First-principles data

r²SCAN gives Cu4CaO3 (space group No. 51) a maximum local magnetic moment of 0.52 μB, a magnetic polarization J of 0.00 T, an abs((N_↑ − N_↓)/(N_↑ + N_↓)) at E_F of 0.00 % and a magnetic energy difference ΔE = E_other − E_FM (lowest-energy other order) of -94 meV per magnetic atom. In experiments on Fe2O3 (Ia-3), the ordered moment is 4.02 μB (for Fe, 10 K, neutron powder diffraction). In experiments on Fe2O3 (maghemite), the saturation magnetisation is 0.54 T. r²SCAN+U predicts that β-iron sesquioxide has a maximum local magnetic moment of 3.97 μB, a magnetic polarization J of 0.00 T and a magnetic energy difference ΔE = E_other − E_FM (lowest-energy other order) of -126 meV per magnetic atom. r²SCAN+U+rVV10 gives MnPbGeO4 (space group No. 62) a maximum local magnetic moment of 4.28 μB, a magnetic polarization J of 0.00 T and a magnetic energy difference ΔE = E_other − E_FM (lowest-energy other order) of -1 meV per magnetic atom. r²SCAN+rVV10 predicts that Fe2Re4O16(O2)·12H2O (space group P-1) has a maximum local magnetic moment of 3.78 μB, a magnetic polarization J of 0.00 T and a magnetic energy difference ΔE = E_other − E_FM (lowest-energy other order) of -45 meV per magnetic atom.